- ZrCrNi$_{2}$B$_{2}$ (P$\bar{6}$2m, No. 189): PBE magnetization M 0.2 μ_B/atom
- GaAlP$_{2}$ (P$\bar{4}$m2, No. 115), under an applied pressure of 1.5 GPa: r²SCAN volume per atom 20 Å^3/atom
- GeTe2, sheet: PBEsol (remark: doubtful) DOS within ~0.2 eV of E$_{F}$ 0.402 states/eV per atom
- YCI, two-dimensional crystal, uniaxially strained by +0.75% along a shortest lattice vector: LDA vacuum work function 4.7 eV
- K$_{2}$SnBr$_{6}$ (P2$_{1}$/c, No. 14), (001) plane strained biaxially by -1.5%: vdW-DF-C09 conduction-band effective mass 0.60 m0
- Na$_{3}$Fe$_{3}$TeO$_{8}$ (C2/m, No. 12): r²SCAN magnetization M 0.9 μ_B/atom
- ordered In0.25Ga0.25Al0.5N (#156), +3% uniaxial strain parallel to [0001]: PBE0@PBE calculated smallest valence-to-conduction band gap at the same k-point 2.649 eV
- In$_{2}$Ga$_{2}$SSe$_{3}$, two-dimensional crystal, biaxially strained in plane by +2.4%: PW91 calculated smallest valence-to-conduction band gap at the same k-point 1.308 eV
- rock-salt LiCl (Fm-3m): r²SCAN volume per atom 16 Å^3/atom [measured: volume 17.00 Å³/atom (diffraction)]
- Sc2GaAlN4 (R3m), at 9 GPa: LDA volume per atom 9 Å^3/atom
- Cd$_{3}$ZnSe$_{4}$ (P2$_{1}$, No. 4): LDA (remark: doubtful: it includes the strain energy of another functional's geometry) formation enthalpy -0.5 eV atom⁻¹
- Hf$_{2}$ZrS$_{2}$Se$_{4}$, two-dimensional crystal, biaxially strained in plane by +2%: HSE06@PBE ionization potential 6.4 eV
- SrFeBO$_{4}$ (Ccc2, No. 37): r²SCAN magnetization M 0.0 μ_B/atom
- ZrMo$_{3}$N$_{4}$ (P$\bar{6}$m2, No. 187), ordering with P3m1 symmetry, 6% of pairs unlike: AM05 (remark: doubtful: it includes the strain energy of another functional's geometry) total-energy difference E − E(ordered P$\bar{3}$m1) 23.22 meV atom⁻¹
- Zr2GeO6 (P-3m1): SevenNet-0 (machine-learned potential) elastic stiffness constant C$_{44}$ 151.2 GPa
- HfSi$_{5}$C$_{6}$ (Pm, No. 6): PBE calculated band-gap energy 1.2 eV
- ZrGeO$_{4}$ (P$\bar{4}$m2, No. 115): r²SCAN formation enthalpy -2.5 eV atom⁻¹
- Lu$_{3}$TaO$_{7}$ (Cmmm, No. 65): HSE06@PBE calculated band-gap energy 4.9 eV
- HfAu (Pm$\bar{3}$m, No. 221): PBEsol DOS within ~0.2 eV of E$_{F}$ 1.202 states/eV per atom, average Fermi velocity 3.955 10⁵ m/s, elastic stiffness constant C$_{11}$ 157.9 GPa, elastic stiffness constant C$_{44}$ 41.71 GPa
- HfTi$_{2}$SiO$_{8}$ (Pmm2, No. 25): PBE (remark: doubtful: it includes the strain energy of another functional's geometry) formation enthalpy -3.0 eV atom⁻¹
- InSbSe3 (R3m), at 4 GPa: PBEsol volume per atom 23 Å^3/atom
- La$_{4}$LuSc$_{3}$O$_{12}$ (P$\bar{1}$, No. 2): PBE0 calculated smallest valence-to-conduction band gap at the same k-point 6.616 eV
- layered hexagonal ScN: HSE06 calculated band-gap energy 1.5 eV [measured: ScN (rock salt, Fm-3m): band gap 1.2 eV (ARPES)]
- wurtzite InN (P6$_{3}$mc, No. 186): revPBE+D3 volume per atom 16 Å^3/atom [measured: volume 15.39 Å³/atom (diffraction)]
- ZrTaC$_{2}$ (Pmm2, No. 25), (001) plane strained biaxially by -1.5%: LAK DOS within ~0.4 eV of E$_{F}$ 0.244 states/eV per atom
- InAlN$_{2}$ (P3m1, No. 156), ε_[0001] = +0.75%, uniaxial: PBEsol (remark: doubtful) ε$_{∞}$ (isotropic average) 6.519
- ReMnAl$_{2}$Ge$_{2}$ (P$\bar{4}$m2, No. 115): PBEsol DOS within ~0.2 eV of E$_{F}$ 0.380 states/eV per atom, spin polarisation of the electronic states near the Fermi level -24.34 %, max. atomic spin moment m$_{s}$ 2.525 μB
- Ge4SSe7 (C2), +1% biaxial strain in the (010) plane: PBE (remark: doubtful) harmonic mean of the directional hole effective masses 0.544 m0
- Ti$_{4}$AlN$_{3}$ MAX phase, ε_[11$\bar{2}$0] = +1.2%, uniaxial: GFN1-xTB (tight binding) volume per atom 10 Å^3/atom [measured: unstrained Ti4AlN3 (P63/mmc): volume 11.33 Å³/atom (diffraction)]
- Sn$_{2}$OF$_{2}$ (C2/m, No. 12), (001) plane strained biaxially by -1%: rev-vdW-DF2 conduction-band effective mass 0.55 m0
- InSn (P63/mmc), +0.5% biaxial strain in the (11-20) plane: LDA (remark: doubtful) DOS within ~0.2 eV of E$_{F}$ 0.549 states/eV per atom, average Fermi velocity 10.78 10⁵ m/s
- Ag$_{2}$Cu$_{3}$ (R$\bar{3}$m, No. 166): PBEsol volume per atom 14 Å^3/atom